DFT results

## MgRbH$_{2}$F (space group P4/mmm, #123)
PBEsol results
volume per atom: 13.5 A^3/atom

## Ti$_{6}$Zr$_{2}$HfCN$_{2}$ (space group Cm, #8)
HSE06 results
volume per atom: 15.2 A^3/atom

## Ti$_{2}$PbCaO$_{6}$ (space group Pmm2, #25)
r2SCAN results
volume per atom: 12.9 A^3/atom

## CdZn$_{3}$Pd$_{3}$Ba$_{3}$Si$_{2}$ (space group Cm, #8)
HSE06 results
volume per atom: 25.0 A^3/atom

## Na2RaSnSe4 (space group I-42m)
r2SCAN results
volume per atom: 31.1 A^3/atom

## In2AlPSb2 (space group P1)
HSE06 results
volume per atom: 29.6 A^3/atom

## CdZn$_{3}$Ba$_{2}$O$_{6}$ (space group C2, #5)
WC results
volume per atom: 13.9 A^3/atom

## AuScSr$_{2}$O$_{6}$ (space group Fm$\bar{3}$m, #225)
MACE-MPA-0 (machine-learned potential) results
volume per atom: 13.4 A^3/atom

## ZnAu$_{5}$Ba (space group I$\bar{4}$m2, #119)
PET-OMat-S (machine-learned potential) results
volume per atom: 21.1 A^3/atom

## NiAs-type AlAs (space group P63/mmc), +2.4% biaxial strain in the (0001) plane
PET-MAD-S 1.6 (machine-learned potential) results
volume per atom: 18.8 A^3/atom
measured: unstrained AlAs (F-43m): volume = 22.67 Å³/atom (diffraction)

## Cu$_{2}$NiMn (space group I4/mmm, #139)
r2SCAN results
volume per atom: 11.8 A^3/atom

## TiCrNaS$_{4}$ (space group Cm, #8), P = 5 GPa
PBEsol results
volume per atom: 17.8 A^3/atom

## Si (space group C2/m, #12), +4.5% (001) biaxial strain
SCC-DFTB (tight binding) results
volume per atom: 22.5 A^3/atom
measured: unstrained Si (Fd-3m): volume = 20.02 Å³/atom (diffraction)

## Cd$_{2}$Pb$_{4}$Se$_{5}$Te (space group P$\bar{3}$m1, #164)
MACE-MPA-0 (machine-learned potential) results
volume per atom: 28.8 A^3/atom

## Ti$_{4}$Ta$_{2}$C$_{3}$N$_{3}$ (space group P3m1, #156)
MACE-MPA-0 (machine-learned potential) results
volume per atom: 10.2 A^3/atom

## La$_{6}$N$_{4}$SeS (space group C2/m, #12)
vdW-DF3-opt1 results
volume per atom: 20.7 A^3/atom

## Al$_{2}$AsSb (space group C222, #21)
PET-OMat-S (machine-learned potential) results
volume per atom: 26.7 A^3/atom

## Au$_{2}$CsF$_{3}$ (space group Immm, #71)
r2SCAN results
volume per atom: 21.0 A^3/atom

## HgCdS$_{2}$ (space group P$\bar{4}$m2, #115), P = 8 GPa
r2SCAN results
volume per atom: 23.1 A^3/atom

## SnVGe2 (space group Pmc21)
r2SCAN results
volume per atom: 20.4 A^3/atom

## rutile SnO$_{2}$
r2SCAN results
volume per atom: 12.1 A^3/atom
measured: volume = 11.97 Å³/atom (diffraction)

## SnAuSr (space group P6$_{3}$/mmc, #194)
r2SCAN+rVV10 results
volume per atom: 27.6 A^3/atom
measured: SnAuSr (Pnma): volume = 25.91 Å³/atom (diffraction)

## chalcopyrite GaInAs$_{2}$
r2SCAN+D3(BJ) results
volume per atom: 25.1 A^3/atom

## GaAg$_{3}$ (space group Pm$\bar{3}$m, #221)
LDA results
volume per atom: 15.8 A^3/atom